At the rev-vdW-DF2 level, ordered ZnSe0.25Te0.75 [P4mm, tetragonal] shows a calculated band gap Eg of 0.47 eV. According to HSE06@PBE, Li2CdSiSe4 [I-4, tetragonal] has a calculated band gap Eg of 3.38 eV. At the optB88-vdW level, L12 MnPt3 [Pm-3m, cubic] (antiferromagnetic order between adjacent (111) planes) shows a calculated band gap Eg of 0.00 eV. At the HSE06 level, BaIn2 [P4/nmm] (-1.5% uniaxial strain along [110]) shows a calculated band gap Eg of 0.00 eV. At the WC level, half-Heusler TmNiSb shows a calculated band gap Eg of 0.00 eV. In experiments on it, the band gap is 0.26 eV (polycrystal, 97% dense, Arrhenius fit of the intrinsic resistivity above 750 K). At the r2SCAN level, rock salt MgSe [Fm-3m, cubic] shows a calculated band gap Eg of 2.45 eV. As measured, MgSe (zincblende, F-43m) has a band gap of 4.0 eV. According to PBEsol0, La2ScAlO6 [C2/m] has a calculated band gap Eg of 6.13 eV. According to PBE0, InCu7O4 [P2/m, monoclinic] (+3% biaxial strain parallel to (100)) has a calculated band gap Eg of 1.44 eV. According to HSE06@PBE, ordered Ge0.125Si0.875 [I-42m, tetragonal] has a calculated band gap Eg of 1.06 eV. At the HSE06 level, AlGa2N3 [Imm2] shows a calculated band gap Eg of 3.76 eV. Experiment gives AlGa2N3 (alloy, P63mc) a band gap of 4.09 eV (film, photoluminescence peak). According to PBEsol, Sr2SO5 [C2/m] has a calculated band gap Eg of 3.04 eV. According to PBEsol+SOC, AlBNSb [P3m1, trigonal] (under 5 GPa pressure) has a calculated band gap Eg of 0.00 eV.